formula & symmetry & case & method & remark & result & lab value \\
\hline
Sc3Ga2N5 & I-4m2 & -2.4% biaxial strain in the (001) plane & GGA-PBEsol & - & computed smallest direct gap 1.800 eV & - \\
tetragonal Pd$_4$Co$_3$Fe$_8$Mn & P4mm & at the lattice parameters of MnFe$_8$Co$_3$Ni$_4$ & GGA-PBEsol & doubtful & N(E) within ~0.4 eV of E$_F$ 1.193 states/eV per atom; spin polarization around the Fermi energy 10.17 %; largest local magnetic moment (spin contribution) 2.598 Bohr magnetons & - \\
tetragonal NiCr & P4/mmm & - & GGA-PBEsol & - & V/N 10.7 Å^3/atom & - \\
monoclinic tetrafluoromethane (CF$_4$) & C2/c & - & rVV10 & without LO-TO splitting & highest-frequency Γ mode without LO–TO splitting 1207 cm⁻¹ & - \\
tetragonal calcium titanium oxide (CaTiO$_3$) & P4/mbm & - & N12-SX & - & computed bandgap 3.48 eV & CaTiO3 (orthorhombic, Pnma): band gap 3.6 eV \\
hexagonal Nb$_2$SSi & P6$_3$/mmc & - & GGA-PBEsol & - & elastic constant C$_{33}$ 256.0 GPa; elastic constant C$_{44}$ 151.1 GPa; VRH Poisson's ratio 0.322; isotropic aggregate V$_P$ 6.487 km/s; shear sound speed (polycrystalline) 3.325 km/s; elastic Debye temperature θ$_D$ 441.9 K & - \\
triclinic Hg$_2$GeSiAs$_4$ & P1 & - & r²SCAN & - & N(E) within ~0.4 eV of E$_F$ 0.205 states/eV per atom & - \\
fcc chromium metal & - & - & r²SCAN & - & D$_{calc}$ 7.492 g/cm³; ⟨d$_{NN}$⟩ 2.535 Å; lattice parameter a 3.586 Å; minimum Cr–neighbor distance d$_{min}$ 2.535 Å & a = 3.68 Å (diffraction); Cr (Im-3m): density 7.1 g/cm³ (given as specific gravity) \\